{"formula": "Mg₂CdZn₂Te₅", "sg": "Imm2, orthorhombic", "case": "(010) in-plane biaxial strain of +0.75%", "xc": "r2SCAN", "ΔE vs. the undeformed cell [meV per atom]": 0.863, "mean biaxial stress (tension positive) [GPa]": 0.573}
{"formula": "Fe₃SSe₂", "sg": "P4/nmm, tetragonal", "xc": "r2SCAN", "N(E) within ~0.4 eV of E_F [states/eV per atom]": 0.663}
{"formula": "NbZr₂O₆", "sg": "Immm, orthorhombic", "case": "under 4 GPa", "xc": "MACE-MPA-0 (machine-learned potential)", "volume [Å^3/atom]": 10.9}
{"formula": "GeBi₂Te₄", "case": "freestanding sheet, under an in-plane biaxial strain of +2%", "xc": "r2SCAN+SOC", "ΔE vs. the undeformed cell [meV per atom]": 5.795, "mean normal membrane stress (tension positive) [N/m]": 1.923}
{"formula": "BiSbS4", "sg": "P-6m2", "xc": "PBE+D3(BJ)", "enthalpy of formation [eV per atom]": -0.02}
{"formula": "TlInClBr", "sg": "P4mm, tetragonal", "xc": "r2SCAN", "remark": "doubtful", "directionally averaged hole effective mass (harmonic mean) [m_e]": 0.305}
{"formula": "boron nitride", "sg": "Fm3̄m, cubic", "measured": "BN (h-BN, P63/mmc): band gap = 5.97 eV (approximate)", "xc": "GW (G0W0 from PBE)", "calculated E_g [eV]": 1.54}
{"formula": "Pb2SnS2Se", "sg": "I4mm", "case": "+1.5% uniaxial strain along [100]", "xc": "r2SCAN+rVV10", "remark": "doubtful: so small a gap may close between the k-points", "calculated E_g [eV]": 0.02}
{"formula": "Be₂Zn₃S₄Se", "sg": "R3m, rhombohedral", "case": "under uniaxial strain of +2.4% in the [112̄0] direction", "xc": "PBE0", "calculated E_g [eV]": 4.52}
{"formula": "CSi₉", "sg": "I4̄, tetragonal", "xc": "r2SCAN", "enthalpy of formation [eV per atom]": 0.05}
{"formula": "ordered InSb₀.₂₅As₀.₇₅", "sg": "P4̄3m, cubic", "case": "(001) in-plane biaxial strain of +3%", "xc": "RPBE", "lowest q = 0 optical phonon frequency ν_opt (minus sign if imaginary) [1/cm]": 47.78}
{"formula": "4H-silicon carbide", "case": "(0001) in-plane biaxial strain of +0.5%", "measured": "unstrained SiC (4H, P63mc): band gap = 3.3 eV (indirect)", "xc": "GW (G0W0 from PBE)", "calculated E_g [eV]": 3.08}
{"formula": "AgCuZn2", "sg": "P4/mmm", "case": "+3% uniaxial strain along [110]", "xc": "WC", "N(E) within ~0.2 eV of E_F [states/eV per atom]": 0.255, "mean Fermi velocity ⟨v_F⟩ [10⁵ m/s]": 12.50}
{"formula": "MnPtGa", "sg": "P6₃/mmc, hexagonal", "case": "under uniaxial strain of +1% in the [11̄00] direction", "measured": "unstrained MnPtGa (P63/mmc): volume = 15.08 Å³/atom (diffraction)", "xc": "PBEsol", "volume [Å^3/atom]": 14.2}
{"formula": "indium phosphide", "measured": "a = 5.868 Å (300 K), density = 4.787 g/cm³ (300 K)", "xc": "PBE", "a [angstrom]": 5.959, "density ρ [g/cm^3]": 4.577, "average nearest-neighbor distance ⟨d_NN⟩ [angstrom]": 2.580, "minimum first-shell distance around In [angstrom]": 2.580, "distance from indium to the furthest atom in its first coordination sphere [angstrom]": 2.580}
{"formula": "hexagonal diamond Si", "sg": "P63/mmc", "case": "+2.4% biaxial strain in the (0001) plane", "measured": "unstrained Si (4-layer polytype, P63/mmc): band gap = 1.2 eV (optical transmission)", "xc": "GW (G0W0 from LDA)", "calculated E_g [eV]": 0.95}
{"formula": "Al₂NP", "sg": "P3m1, trigonal", "case": "under uniaxial strain of +2.4% in the [11̄00] direction", "xc": "PBE", "remark": "doubtful: the k-mesh, or the interpolation on it, may be too coarse", "lowest q = 0 optical phonon frequency ν_opt (minus sign if imaginary) [1/cm]": 146.2}
{"formula": "SrPbNb2O6", "sg": "P4/mmm", "xc": "r2SCAN+rVV10", "N(E) within ~0.2 eV of E_F [states/eV per atom]": 0.317}
{"formula": "SiSn", "sg": "P63/mmc", "xc": "PBEsol", "speed of sound (longitudinal, polycrystalline) [km s⁻¹]": 4.298, "transverse wave speed c_T in a polycrystalline solid [km s⁻¹]": 2.107, "Debye temperature derived from elastic moduli [K]": 251.9}
{"formula": "KNaLi₂Se₂", "sg": "P4mm, tetragonal", "case": "(001) in-plane biaxial strain of +1%", "xc": "GW (G0W0 from PBE)", "calculated smallest direct gap [eV]": 3.644}
{"formula": "In3GaN2As2", "sg": "Pmm2", "xc": "r2SCAN", "calculated E_g [eV]": 0.00}
{"formula": "Ta2TiC3", "sg": "P-3m1", "case": "-3.6% uniaxial strain along [0001], other dimensions held", "xc": "PBEsol", "N(E) within ~0.2 eV of E_F [states/eV per atom]": 0.303}
{"formula": "Sr2MgWO6", "sg": "I4/m", "case": "-3.6% biaxial strain in the (001) plane", "measured": "unstrained Sr2MgWO6 (I4/m): optical gap = 3.6 eV (at room temperature, from the onset of optical absorption)", "xc": "PBE", "calculated smallest direct gap [eV]": 3.255}
{"formula": "Ni₂AuSn", "sg": "Pm3̄m, cubic", "xc": "MACE-MPA-0 (machine-learned potential)", "enthalpy of formation [eV per atom]": -0.06}